{"compound": "tetragonal O6 Sb2 Zn1", "space_group": "P42/mnm, #136", "measured": "volume 11.19 Å³/atom (diffraction)", "method": "r²SCAN", "cell volume per atom [Å³/atom]": 11}
{"compound": "Ca2Ge", "space_group": "Pnma", "measured": "Ca2Ge (P63mc): volume 31.39 Å³/atom (diffraction)", "method": "r2SCAN+D4", "cell volume per atom [Å³/atom]": 28}
{"compound": "Ta2AlC MAX phase", "space_group": "P63/mmc, #194", "method": "MS2", "cell volume per atom [Å³/atom]": 14}
{"compound": "brucite Mg(OH)2", "space_group": "P-3m1, #164", "measured": "volume 8.15 Å³/atom (diffraction)", "method": "PET-OMat (a learned potential that was trained on PBE), at its own relaxed structure and not DFT's", "cell volume per atom [Å³/atom]": 8}
{"compound": "Ga1 P1", "measured": "volume 20.24 Å³/atom (diffraction)", "method": "r²SCAN", "cell volume per atom [Å³/atom]": 20}
{"compound": "hexagonal B1 Pt2", "space_group": "P63/mmc, #194", "method": "optB88-vdW", "cell volume per atom [Å³/atom]": 13}
{"compound": "monoclinic Ce1 Cl1 O4 W1", "space_group": "Pc, #7", "measured": "volume 15.78 Å³/atom (298 K, diffraction)", "method": "B3LYP", "cell volume per atom [Å³/atom]": 17}
{"compound": "orthorhombic Cs1 H1 O1", "space_group": "Cmc21, #36", "method": "PBE0", "cell volume per atom [Å³/atom]": 19}
{"compound": "lacunar spinel GaV4S8", "space_group": "F-43m, #216", "measured": "volume 17.34 Å³/atom (diffraction)", "method": "HSE06+D3", "cell volume per atom [Å³/atom]": 17}
{"compound": "δ-TaN", "measured": "TaN (P6/mmm): volume 11.31 Å³/atom (diffraction)", "method": "revPBE", "cell volume per atom [Å³/atom]": 11}
{"compound": "Mn3Al2Si3O12", "space_group": "Ia-3d", "measured": "volume 9.78 Å³/atom (205 K, diffraction)", "method": "PBE0", "cell volume per atom [Å³/atom]": 10}
{"compound": "γ-CuBr", "measured": "volume 23.03 Å³/atom (diffraction)", "method": "BLYP", "cell volume per atom [Å³/atom]": 25}
{"compound": "Ba(N3)2", "space_group": "P21/m", "method": "HSEsol", "cell volume per atom [Å³/atom]": 16}
{"compound": "2H-SnS2", "method": "SCAN", "cell volume per atom [Å³/atom]": 24}
{"compound": "cubic Bi4 O12 Si3", "space_group": "I-43d, #220", "measured": "volume 14.32 Å³/atom (diffraction)", "method": "PBE+D3", "cell volume per atom [Å³/atom]": 14}
{"compound": "tetragonal Au1 Hf2", "space_group": "I4/mmm, #139", "measured": "volume 20.19 Å³/atom (diffraction)", "method": "OFR2", "cell volume per atom [Å³/atom]": 20}
{"compound": "Ba2BiInS5", "space_group": "Cmc21", "measured": "volume 27.36 Å³/atom (293 K, diffraction)", "method": "r2SCAN+D3", "cell volume per atom [Å³/atom]": 27}
{"compound": "chalcopyrite LiInTe2", "method": "RPBE", "cell volume per atom [Å³/atom]": 36}
{"compound": "orthorhombic Gd1 S3 Sc1", "space_group": "Pnma, #62", "measured": "volume 21.24 Å³/atom (diffraction)", "method": "r2SCAN+D4", "cell volume per atom [Å³/atom]": 21}
{"compound": "matlockite-type SrClF", "measured": "volume 19.74 Å³/atom (diffraction)", "method": "optB86b-vdW", "cell volume per atom [Å³/atom]": 20}
{"compound": "triclinic B10 Ba2 O17", "space_group": "P-1, #2", "measured": "volume 10.64 Å³/atom (296 K, diffraction)", "method": "r²SCAN", "cell volume per atom [Å³/atom]": 11}
{"compound": "monoclinic As1 Rb3 S11 Ta2", "space_group": "Cc, #9", "measured": "volume 25.67 Å³/atom (100 K, diffraction)", "method": "PBE+D3", "cell volume per atom [Å³/atom]": 26}
{"compound": "tetragonal Ag2 K1 P1 S4", "space_group": "I-42m, #121", "measured": "volume 22.56 Å³/atom (diffraction)", "method": "vdW-DF-cx", "cell volume per atom [Å³/atom]": 22}
{"compound": "monoclinic F5 Nb1", "space_group": "C2/m, #12", "measured": "volume 14.72 Å³/atom (diffraction)", "method": "revPBE", "remark": "it relaxed far from the starting structure", "cell volume per atom [Å³/atom]": 29}
{"compound": "tetragonal Ag1 Ga1 Te2", "space_group": "I-42d, #122", "measured": "volume 29.51 Å³/atom (diffraction)", "method": "optB88-vdW", "cell volume per atom [Å³/atom]": 31}
{"compound": "alpha-Mg2SiO4", "measured": "volume 10.33 Å³/atom (298 K, diffraction)", "method": "optB88-vdW", "cell volume per atom [Å³/atom]": 11}
{"compound": "cyanospinel K2Hg(CN)4", "measured": "volume 23.61 Å³/atom (diffraction)", "method": "revPBE+D3", "cell volume per atom [Å³/atom]": 25}
{"compound": "sillenite Bi12TiO20", "measured": "volume 16.09 Å³/atom (293 K, diffraction)", "method": "LAK", "cell volume per atom [Å³/atom]": 17}
{"compound": "livingstonite (HgSb4S8)", "measured": "volume 24.06 Å³/atom (diffraction)", "method": "r2SCAN+rVV10", "cell volume per atom [Å³/atom]": 24}
{"compound": "orthorhombic Ir1 Se2", "space_group": "Pnma, #62", "measured": "volume 19.35 Å³/atom (diffraction)", "method": "HSEsol", "cell volume per atom [Å³/atom]": 19}
{"compound": "Ba6Ge25 clathrate", "method": "r2SCANh", "cell volume per atom [Å³/atom]": 25}
{"compound": "defect chalcopyrite CdIn2Te4", "space_group": "I-4", "measured": "volume 34.10 Å³/atom (diffraction)", "method": "revPBE+D3", "cell volume per atom [Å³/atom]": 34}